- vanadium tantalum molybdenum oxide V2TaMoO8 (Cmmm, #65), [100] axis strained uniaxially by -1.5%: SevenNet-l3i5 (machine-learned potential) volume 11 Å³/atom
- V-Co-Sn compound VCo2Sn (Fm-3m, #225): WC density of states within about 0.2 eV of the Fermi level 1.095 states/eV per atom, mean Fermi velocity 1.532 10⁵ m/s, spin polarisation near the Fermi level 59.24 %, largest spin moment on one atom 1.008 μB
- titanium hafnium molybdenum carbide Ti2HfMoC4 (P2/m, #10), [001] axis strained uniaxially by +3.6%: PBE longest distance from Mo to its first shell of neighbours 2.238 Å, mean transverse strain -0.729 %
- In3AlP4 (P-4m2): LDA calculated smallest direct gap 1.039 eV; vs lab value: In3AlP4 (alloy, P63mc): band gap 2.05 eV (nanostructure, 300 K, cathodoluminescence)
- NbSiC2 (Pm, #6), +3.6% isotropic strain within the (001) plane: PBEsol (remark: doubtful: the average over energy may be far from the value at the Fermi level itself, and can even change the other way) density of states within about 0.4 eV of the Fermi level 0.334 states/eV per atom
- silver germanide Ag5Ge2 (R-3m, #166), +0.5% isotropic strain within the (10-10) plane: PBEsol strain normal to the (10-10) plane -0.700 %
- rock salt HfN: PET-OMat-S (machine-learned potential) (remark: without LO-TO splitting) top optical phonon 475 cm-1
- ordered ZnS0.5Se0.5 (P-4m2, #115): GW (G0W0 from PBE) calculated band gap 2.3 eV
- gold chromium oxide AuCrO2 (R-3m, #166), in the AgCrO2 lattice: PBEsol (remark: without LO-TO splitting) top optical phonon 606 cm-1
- Ge5SSe2Te2 (Cm, #8), -4.5% isotropic strain within the (001) plane: LDA volume 22 Å³/atom
- Ga4TeSeS2, sheet: B3LYP+D3(BJ)-ATM calculated smallest direct gap 2.574 eV
- cubic Ag2O: PBE longitudinal speed of sound in a polycrystal 3.367 km/s, transverse speed of sound in a polycrystal 0.596 km/s, elastic Debye temperature 76.21 K; vs lab value: Debye temperature 90 K
- Co-Pt-Al compound CoPtAl2 (P4/mmm, #123), +1% isotropic strain within the (001) plane: PBE volume 13 Å³/atom
- Bi2RuAlO6 (Fm-3m): PW91 (remark: doubtful) largest spin moment on one atom 0.457 μB
- yttrium scandium indium nitride YScIn2N4 (P2/m, #10): PBEsol mean electron mass 0.28 m_e
- TeSe5 (C2, #5), 33% unlike-species pairs, C2 ordering: PBE+D3(BJ) lattice constant a 14.19 Å, lattice constant b 8.201 Å, lattice constant c 5.287 Å, density 5.642 g/cm³, mean distance to the nearest neighbour 2.490 Å, β of the conventional cell 90.12 °
- Mn-Cr-Ga compound MnCrGa2 (Fm-3m, #225): LDA density 8.287 g/cm³, mean distance to the nearest neighbour 2.522 Å, lattice constant a 5.823 Å, mean distance from the Cr site to its 8 nearest neighbours 2.522 Å
- barium strontium niobium oxide BaSrNb2O6 (P4/mmm, #123): PBEsol volume 13 Å³/atom
- RbAg3O2 (P-3m1): PBE energy of formation -0.4 eV/atom
- GeSiCSn (Pmm2, #25), pressure: 5 GPa: PBEsol+D3(BJ) density of states within about 0.2 eV of the Fermi level 0.257 states/eV per atom, mean Fermi velocity 8.599 10⁵ m/s
- ordered GaAs0.5Sb0.5 (P3m1, #156): r2SCAN+D3(BJ)-ATM shear modulus (Hill average) 38.39 GPa, Young's modulus (Hill average) 95.54 GPa, elastic constant C11 118.0 GPa, elastic constant C12 38.19 GPa, elastic constant C13 29.54 GPa, elastic constant C33 130.1 GPa
- silver bismuth sulfide AgBiS2 (R-3m, #166), [11-20] axis strained uniaxially by +2.4%: CHGNet 0.3.0+D3(BJ) (machine-learned potential) energy relative to the unstrained cell 0.666 meV/atom, uniaxial stress, positive in tension 0.426 GPa
- γ-Ge3N4: PBEsol lowest optical phonon at the zone centre (negative if imaginary) 150.2 cm⁻¹, mean electronic relative permittivity 6.861, long-wavelength refractive index (mean over directions) 2.619, birefringence (extraordinary less ordinary index) 0.000; vs lab value: refractive index 2.4 (Brillouin scattering combined with laser ultrasonics)
- PbSi7C5Ge3 (Pm): PET-OMat-S (machine-learned potential) (remark: doubtful: the cell isn't fully relaxed) lowest optical phonon at the zone centre (negative if imaginary) -117.9 cm⁻¹